Computed values

DFT (PBEsol) run on Ta2MoB4 (space group Immm) finished: lowest zone-center optical phonon frequency (negative if imaginary) = 154.2 cm⁻¹
TM run on Mg3BeSTe3 (space group R3m) finished: electron effective mass = 0.29 m0
HSE06 hybrid DFT run on AcCuF6 (space group C2/m) finished: magnetic moment per atom = 0.0 μB per atom
DFT (PBEsol) run on ordered TaNi2Al1.5Ga1.5 (space group I4/mmm) finished: lowest zone-center optical phonon frequency (negative if imaginary) = 93.39 cm⁻¹
r2SCAN meta-GGA run on CdZn3Hg2S5Se (space group Cm), +1.2% equibiaxial strain in (001) finished: mean atomic volume = 23 Å^3/atom
r2SCAN meta-GGA run on MgHgZnTe3 (space group P2) finished: frequency of the highest optical mode at Γ in the computed cell = 261.2 cm⁻¹
DFT (PBEsol) run on CaLa2Zn (space group P4/mmm) finished: density of states within about 0.2 eV of the Fermi energy = 1.132 states/eV per atom, mean Fermi velocity ⟨vF⟩ = 2.453 10⁵ m/s, isotropic shear modulus μ (Hill approximation) = 16.33 GPa, isotropic Young's modulus in the Voigt–Reuss–Hill (VRH) scheme = 40.88 GPa, elastic constant C11 = 52.22 GPa, elastic constant C12 = 27.45 GPa
r2SCAN meta-GGA run on Ca2Zr2PbGeO10 (space group P1) finished: formation enthalpy = -2.7 eV per atom
EAM (force field) run on AgCu8 (space group I4/mmm) (remark: without LO-TO splitting) finished: highest Γ-point phonon frequency = 257 cm⁻¹
PET-OMat-S+D3(BJ) (machine-learned potential) run on Al2CS (space group I-42d) finished: isotropic shear modulus μ (Hill approximation) = 68.67 GPa, isotropic Young's modulus in the Voigt–Reuss–Hill (VRH) scheme = 172.4 GPa, elastic constant C11 = 179.3 GPa, elastic constant C12 = 82.76 GPa, elastic constant C13 = 90.91 GPa, elastic constant C33 = 170.5 GPa
PET-OMat-S (machine-learned potential) run on Ag2BC2 (space group I4/mmm), cell parameters taken from Mg2BC2 finished: lowest zone-center optical phonon frequency (negative if imaginary) = 60.23 cm⁻¹
DFT (PBEsol) run on Cd6Te5Se (space group Cm), +0.75% biaxial strain in the (010) plane finished: mean atomic volume = 33 Å^3/atom
r2SCAN meta-GGA run on SrZnC2O6 (space group R-3), ε_biax = +1.5% in the (10-10) plane, all other strains zero finished: calculated direct band gap = 5.341 eV
PET-OMat-S (machine-learned potential) run on CaTl2SiSe4 (space group I-42m) finished: lowest zone-center optical phonon frequency (negative if imaginary) = 22.17 cm⁻¹
r2SCAN meta-GGA run on Pt3C (space group R-3c) finished: formation enthalpy = 0.4 eV per atom
DFT (PBEsol) run on Cs3K2AgSb2 (space group R-3m) finished: lowest zone-center optical phonon frequency (negative if imaginary) = 34.50 cm⁻¹, average electronic part of the relative permittivity = 7.242, directionally averaged long-wavelength refractive index = 2.691
DFT (PBEsol) run on CdFe2SiP (space group I4mm) finished: lowest zone-center optical phonon frequency (negative if imaginary) = 114.9 cm⁻¹
DFT (PBEsol) run on Ag2CdSe4 (space group I4_1/a), under an applied pressure of 4 GPa (remark: doubtful: the cell's symmetry or starting geometry may have kept it from a lower structure) finished: mean atomic volume = 21 Å^3/atom
r2SCAN meta-GGA run on Zn2PBr (space group I-42d), [001] axis strained uniaxially by -1.5% finished: lowest zone-center optical phonon frequency (negative if imaginary) = 42.07 cm⁻¹, average electronic part of the relative permittivity = 5.825, directionally averaged long-wavelength refractive index = 2.413, optical anisotropy Δn (ne − no) = 0.024
HSE06 hybrid DFT run on BaAlP2O8 (space group P-3m1) finished: density of states within about 0.4 eV of the Fermi energy = 0.433 states/eV per atom
PET-OMat-S (machine-learned potential) run on KTlInNbTe4 (space group I222) finished: mean atomic volume = 38 Å^3/atom
r2SCAN meta-GGA run on HfNb2VN4 (space group P3m1) finished: formation enthalpy = -1.4 eV per atom
MS0 run on BaPdSiGe2 (space group I4mm), ε_biax = +3% in the (100) plane, all other strains zero finished: density of states within about 0.2 eV of the Fermi energy = 0.386 states/eV per atom, elastic strain energy = 18.41 meV/atom, mean biaxial stress (tension positive) = 4.259 GPa
DFT (PBEsol) run on cubic BaF2 (space group Fm-3m) finished: frequency of the highest optical mode at Γ in the computed cell = 242.7 cm⁻¹
r2SCAN+D3(BJ) run on alpha-HgS, ε_biax = -4.5% in the (10-10) plane, all other strains zero (remark: doubtful: two programs disagree under rev-vdW-DF2) finished: maximum first-shell bond length around mercury = 2.408 Å
r2SCAN meta-GGA run on LaTiP2 (space group R-3m) finished: mean atomic volume = 21 Å^3/atom
r2SCAN meta-GGA run on Mo2RhCo (space group Pmmm), +3.6% uniaxial strain along [001], other dimensions held (remark: without LO-TO splitting) finished: highest Γ-point phonon frequency = 203 cm⁻¹
optPBE-vdW run on rhombohedral WS2 finished: mean atomic volume = 19 Å^3/atom; vs expt.: volume 17.74 Å³/atom (diffraction)
r2SCAN+rVV10 run on CaCd2ZnO4 (space group Imma) finished: formation enthalpy = -1.8 eV per atom
MACE-MPA-0 (machine-learned potential) run on Ca2AuGa3 (space group Cm), -2.4% uniaxial strain along [001] finished: lowest zone-center optical phonon frequency (negative if imaginary) = 59.49 cm⁻¹
r2SCAN meta-GGA run on W2MoC3 (space group Cm) finished: density of states within about 0.2 eV of the Fermi energy = 0.161 states/eV per atom, orientationally averaged unscreened plasma frequency = 3.482 eV, ρ × λ (directional average) = 23.15 10⁻¹⁶ Ω m²
DFT (PBEsol) run on HfCo2ZnGe2 (space group P-3m1) finished: lowest zone-center optical phonon frequency (negative if imaginary) = 108.3 cm⁻¹, phonon contribution to the basal-plane electrical resistivity at 300 K = 44.92 μΩ-cm, phonon-limited electrical resistivity ρc at 300 K = 50.52 μΩ-cm, EPC constant λ = 0.664, electron mean free path at 300 K = 2.977 nm